Computed values

r2SCAN+rVV10 gives a PdCs<sub>2</sub>Te<sub>2</sub>(100) slab (Immm, no. 71) (4.1 Å film) a computed smallest direct gap of 0.463 eV. PBEsol gives Bi<sub>P</sub> in Ca<sub>5</sub>SbP<sub>2</sub> (Fmmm, no. 69) (1 in 8) a substitution energy of 1.37 eV. LDA predicts that NiPdCo<sub>2</sub> (P-6m2, no. 187) (remark: doubtful: it includes the strain energy of another functional's geometry) has an energy of formation of 0.13 eV per atom. r2SCAN predicts that V<sub>Mg</sub>[0] in Sn<sub>3</sub>Mg<sub>4</sub>Ca (P4/mmm, no. 123) (32-atom cell, from the pure elements) has a defect formation energy of 0.72 eV. PBEsol+SOC predicts that a (001)-oriented slab of ZrCr<sub>2</sub>S<sub>4</sub> (about 11 Å thick (on the ordered crystal's own axes)) has a density of states within about 0.2 eV of the Fermi level of 0.505 states/eV per atom, a largest spin moment on one atom of 2.897 μB and a largest orbital moment on one atom, in size of 0.017 μB. MACE-MPA-0 (machine-learned potential) predicts that Au<sub>Mg</sub> in MoMgN<sub>2</sub> (P6<sub>3</sub>/mmc, no. 194) (1 in 8) has a substitution energy of 5.43 eV. PBEsol gives Al5P2Sb3 (I-4m2) a mean electron mass of 0.19 electron masses. DSH predicts that Na substituting for In in InGaZnO4 (R3m) (1 in 7) has a computed widest gap near the Fermi level of 2.362 eV, a computed gap between filled and empty levels of 1.154 eV, a net spin moment of the cell of 2 μB and a largest spin moment on one atom of 0.574 μB. When undoped InGaZnO4 (R-3m) is measured, the band gap is 3.27 eV (powder, optical gap). r2SCAN+D4 gives Br substituting for O in BaCu2O2 (I41/amd) (1 in 12) (remark: doubtful: the moment doesn't fit the electron count, so bands are partly filled on this k-mesh) a computed widest gap near the Fermi level of 1.192 eV and a computed gap between filled and empty levels of 0.000 eV. PBEsol predicts that PdIn (C2/m) has a density of states within about 0.2 eV of the Fermi level of 0.362 states/eV per atom. r2SCAN+rVV10 gives Se<sub>Te</sub> (site 2 of 4) in VW<sub>3</sub>S<sub>4</sub>Te<sub>4</sub> (P3m1, no. 156) (1 in 16) a density of states within about 0.4 eV of the Fermi level of 0.147 states/eV per atom, a spin polarisation near the Fermi level of -29.46 %, a net spin moment of the cell of 3.824 μB and a largest spin moment on one atom of 0.991 μB. r2SCAN predicts that TaMg<sub>2</sub>N<sub>3</sub> (C2/c, no. 15) has a hole mass (harmonic mean over directions) of 0.615 m_e. r2SCAN gives Pb<sub>3</sub>MoO<sub>8</sub> (Immm, no. 71) (remark: doubtful: the cell and its end members may not have kept one structure) an energy of mixing from PbO2 and MoO2 in the P42/mnm structure of -65.08 meV/atom. MACE-MPA-0 (machine-learned potential) predicts that Sn<sub>3</sub>Hf<sub>2</sub>Se<sub>10</sub> (C2/m, no. 12) (remark: doubtful: it includes the strain energy of another functional's geometry) has an energy of formation of -0.71 eV per atom. PBEsol gives a PtBaGe<sub>3</sub>(100) slab (I4mm, no. 107) (9.1 Å film) a surface energy of 0.86 J/m². PET-OMat-S (machine-learned potential) predicts that V<sub>3</sub>SiGe<sub>5</sub> (C2, no. 5) has a transverse speed of sound in a polycrystal of 3.760 km/s and an elastic Debye temperature of 507.7 K. PBEsol gives Ni<sub>2</sub>CoWSi<sub>5</sub> (P3m1, no. 156) an energy of formation of -0.35 eV per atom. HSE06 gives a neutral Al vacancy (next to 8 Al and 4 Ti) in TiMoAl4 (I-4m2) (48-atom cell) a density of states within about 0.4 eV of the Fermi level of 0.442 states/eV per atom. PET-OMat-S (machine-learned potential) gives a ZnAgMn(110) slab (P4/nmm, no. 129) (3.9 Å film) a surface energy of 1.27 J/m². r2SCAN+rVV10 predicts that MnAlTe4 (P2/m) has a density of states within about 0.2 eV of the Fermi level of 0.457 states/eV per atom, a spin polarisation near the Fermi level of 21.10 % and a largest spin moment on one atom of 3.518 μB. PBEsol gives Cd substituting for Bi in BiGaO3 (Pcca) (1 in 8) a substitution energy of 1.88 eV. r2SCAN predicts that Y3CuAl5 (P-62m) has a volume of 20.3 Å³ per atom. mBEEF predicts that the (101) surface of BaZnTiSe4 (P4/nbm) (9.6 Å film) has a computed smallest direct gap of 1.842 eV. rev-vdW-DF2 predicts that GaTaOBr<sub>3</sub>Cl (P1, no. 1) has a volume of 25.4 Å³ per atom.